Calculated properties

Within PBEsol, CuAgAl$_2$O$_4$ (copper silver aluminum oxide) (space group P$\bar{6}$m2, #187) (1:1 superlattice) is found to have a formation energy of -2.1 eV/atom.

Within MACE-MPA-0 (machine-learned potential), NaLa$_2$TaS$_4$O$_2$ (space group P1, #1) (remark: doubtful) is found to have a formation energy of -2.2 eV/atom.

HfGeO$_4$ (space group I4$_1$/amd, #141) was studied in RPA@r²SCAN, where its formation energy equals -2.8 eV/atom.

Within PET-MAD-S 1.6 (machine-learned potential), YLuH4S4Cl2 (space group Pm) is found to have a formation energy of -1.3 eV/atom.

intermetallic NiPtCu$_8$ (space group P4/m, #83) was studied in optB86b-vdW (remark: doubtful: it includes the strain energy of another functional's geometry), where its formation energy equals 0.0 eV/atom.

L21 TiNi$_2$Sn was studied in LDA, where its formation energy equals -0.4 eV/atom. In the lab, it shows a formation enthalpy of -187 kJ/mol (298 K, direct reaction calorimetry).

KRbO (potassium rubidium oxide) (space group P4/nmm, #129) was studied in r2SCAN, where its formation energy equals -1.0 eV/atom.

L12 ZrPt$_3$ (space group Pm$\bar{3}$m, #221) was studied in PBEsol, where its formation energy equals -1.1 eV/atom. When ZrPt3 (P63/mmc) is measured, the formation enthalpy is -552 kJ/mol, or -1.43 eV/atom (298 K).

Cu2Si (space group Fm-3m) was studied in RPA@r²SCAN, where its formation energy equals 0.2 eV/atom.

intermetallic ScRuRhGa (space group F$\bar{4}$3m, #216) was studied in LDA, where its formation energy equals -0.7 eV/atom.

CsGaAsH (space group P3m1, #156) was studied in PET-OMAD-S (machine-learned potential), where its formation energy equals -0.4 eV/atom.

intermetallic Sc$_4$Ru (space group I4/m, #87) was studied in r2SCAN, where its formation energy equals -0.3 eV/atom.

Ge$_7$C (space group Pm, #6) was studied in LDA, where its formation energy equals 0.3 eV/atom.

VPd2Ag (space group P4/mmm) was studied in BLYP, where its formation energy equals -0.2 eV/atom.

Within MACE-MPA-0+D3(BJ) (machine-learned potential), Ba2LuO3Br (space group P4/nmm) is found to have a formation energy of -3.2 eV/atom.

Within vdW-DF-cx, Mg$_2$In$_3$GaO$_8$ (magnesium indium gallium oxide) (space group R$\bar{3}$m, #166) (remark: doubtful: it includes the strain energy of another functional's geometry) is found to have a formation energy of -2.1 eV/atom.

Sc$_2$AlN$_3$ (scandium aluminum nitride) (space group Pmmn, #59) was studied in r2SCAN, where its formation energy equals -1.9 eV/atom.

Within HSE06, Nb$_2$CuC (niobium copper carbide) (space group P6$_3$/mmc, #194) (remark: doubtful: it includes the strain energy of another functional's geometry) is found to have a formation energy of -0.3 eV/atom.

CoPS$_4$ (space group C2/m, #12) was studied in LDA (remark: doubtful: it includes the strain energy of another functional's geometry), where its formation energy equals -0.5 eV/atom.

cubic inverse perovskite Sr$_3$GeO was studied in LDA, where its formation energy equals -1.6 eV/atom.

Within PET-OMat-S (machine-learned potential), Ca$_2$ZnPtN (calcium zinc platinum nitride) (space group P4/mmm, #123) is found to have a formation energy of -0.6 eV/atom.

RbLaO2 (space group R3m) was studied in LDA, where its formation energy equals -2.9 eV/atom.

SrNiCuSi (space group P-6m2) was studied in PET-OMat-S (machine-learned potential), where its formation energy equals -0.4 eV/atom.

CuAl$_2$Se$_4$ (copper aluminum selenide) (space group I$\bar{4}$2m, #121) was studied in LDA, where its formation energy equals -0.6 eV/atom.

Within LDA, Rb$_2$Te (rubidium telluride) (space group P4/nmm, #129) is found to have a formation energy of -1.0 eV/atom.

Within LAK, Pb$_3$Ge$_3$Si$_2$ (space group Pmm2, #25) (remark: doubtful: it includes the strain energy of another functional's geometry) is found to have a formation energy of 0.3 eV/atom.

Within PBEsol, LiCaScF$_6$ (lithium calcium scandium fluoride) (space group P3, #143) is found to have a formation energy of -3.7 eV/atom.

Ca$_2$AuO$_2$Br (space group R$\bar{3}$m, #166) was studied in AM05, where its formation energy equals -2.0 eV/atom.

Within SG4, ordered Ga$_{0.2}$Al$_{0.8}$N (space group Imm2, #44) is found to have a formation energy of -1.2 eV/atom.

La$_2$Pd$_2$ZnHgGa$_4$ (space group C222, #21) was studied in r²SCAN+SOC, where its formation energy equals -0.7 eV/atom.

CsMgAgO$_2$ (cesium magnesium silver oxide) (space group Cmme, #67) was studied in PBEsol, where its formation energy equals -1.5 eV/atom.

Within RPA@r²SCAN, intermetallic NbAu (space group P2$_1$/m, #11) is found to have a formation energy of -0.1 eV/atom.